DFT results

When YGaSi [Imma] is calculated with r2SCAN meta-GGA, the pressure coefficient of the highest-frequency mode is 9.6 cm-1/GPa, the −d ln ω$_{max}$/d ln V is 1.96, the minimum of −∂ln ω$_{i}$/∂ln V over modes with ω$_{i}$ ≥ 50 cm-1 is 1.21 and the bulk modulus B is 87 GPa.
When FeSi-type RuSi is calculated with r2SCAN meta-GGA, the pressure coefficient of the highest-frequency mode is 2.2 cm-1/GPa, the −d ln ω$_{max}$/d ln V is 1.12, the minimum of −∂ln ω$_{i}$/∂ln V over modes with ω$_{i}$ ≥ 50 cm-1 is 0.8 and the bulk modulus B is 222 GPa.
We ran r2SCAN meta-GGA on olivine-type Mg$_{2}$SiSe$_{4}$ and found that its pressure coefficient of the highest-frequency mode is 5.8 cm-1/GPa, its −d ln ω$_{max}$/d ln V is 0.61, its minimum of −∂ln ω$_{i}$/∂ln V over modes with ω$_{i}$ ≥ 50 cm-1 is 0.0 and its bulk modulus B is 48 GPa.
We ran r2SCAN+rVV10 on Ag(AsF$_{6}$)$_{2}$ [P$\bar{1}$] and found that its pressure coefficient of the highest-frequency mode is 4.0 cm-1/GPa, its −d ln ω$_{max}$/d ln V is 0.12, its minimum of −∂ln ω$_{i}$/∂ln V over modes with ω$_{i}$ ≥ 50 cm-1 is 0.05 and its bulk modulus B is 23 GPa.
We ran r2SCAN+rVV10 on FeSb$_{2}$Se$_{4}$ [C2/m] and found that its pressure coefficient of the highest-frequency mode is 5.2 cm-1/GPa, its −d ln ω$_{max}$/d ln V is 0.59, its minimum of −∂ln ω$_{i}$/∂ln V over modes with ω$_{i}$ ≥ 50 cm-1 is -0.63 and its bulk modulus B is 27 GPa.
When SrCa(O$_{2}$)$_{2}$ [C2] is calculated with r2SCAN meta-GGA, the pressure coefficient of the highest-frequency mode is 5.9 cm-1/GPa, the −d ln ω$_{max}$/d ln V is 0.56, the minimum of −∂ln ω$_{i}$/∂ln V over modes with ω$_{i}$ ≥ 50 cm-1 is 0.54 and the bulk modulus B is 84 GPa.
When TeS$_{2}$ [C2] is calculated with r2SCAN+rVV10, the pressure coefficient of the highest-frequency mode is -7.6 cm-1/GPa, the −d ln ω$_{max}$/d ln V is -0.26, the minimum of −∂ln ω$_{i}$/∂ln V over modes with ω$_{i}$ ≥ 50 cm-1 is -0.3 and the bulk modulus B is 14 GPa.
We ran r2SCAN meta-GGA on cubic Zn$_{2}$Ti$_{3}$O$_{8}$ and found that its pressure coefficient of the highest-frequency mode is 4.8 cm-1/GPa, its −d ln ω$_{max}$/d ln V is 0.90, its minimum of −∂ln ω$_{i}$/∂ln V over modes with ω$_{i}$ ≥ 50 cm-1 is -0.6 and its bulk modulus B is 140 GPa.
When Ba$_{7}$Ti$_{2}$Ta$_{4}$O$_{21}$ [R$\bar{3}$m] is calculated with r2SCAN meta-GGA, the pressure coefficient of the highest-frequency mode is 4.1 cm-1/GPa, the −d ln ω$_{max}$/d ln V is 0.60, the minimum of −∂ln ω$_{i}$/∂ln V over modes with ω$_{i}$ ≥ 50 cm-1 is 0.53 and the bulk modulus B is 128 GPa.
When MnRhP [P$\bar{6}$2m] is calculated with r2SCAN meta-GGA, the pressure coefficient of the highest-frequency mode is 3.9 cm-1/GPa, the −d ln ω$_{max}$/d ln V is 1.75, the minimum of −∂ln ω$_{i}$/∂ln V over modes with ω$_{i}$ ≥ 50 cm-1 is 1.1 and the bulk modulus B is 169 GPa. Experimentally, it has a bulk modulus of 213.5 GPa (high-pressure X-ray diffraction).
When Pd$_{4}$S [P$\bar{4}$2$_{1}$c] is calculated with r2SCAN meta-GGA, the pressure coefficient of the highest-frequency mode is 3.0 cm-1/GPa, the −d ln ω$_{max}$/d ln V is 1.50, the minimum of −∂ln ω$_{i}$/∂ln V over modes with ω$_{i}$ ≥ 50 cm-1 is 1.5 and the bulk modulus B is 156 GPa.
When CaTiF6 [Fm-3m] is calculated with r2SCAN meta-GGA, the pressure coefficient of the highest-frequency mode is 11.4 cm-1/GPa, the −d ln ω$_{max}$/d ln V is 1.11, the minimum of −∂ln ω$_{i}$/∂ln V over modes with ω$_{i}$ ≥ 50 cm-1 is -1.8 and the bulk modulus B is 64 GPa. Experiment gives CaTiF6 (Fm-3m) a bulk modulus of 29 GPa (powder, 295 K, high-pressure X-ray diffraction).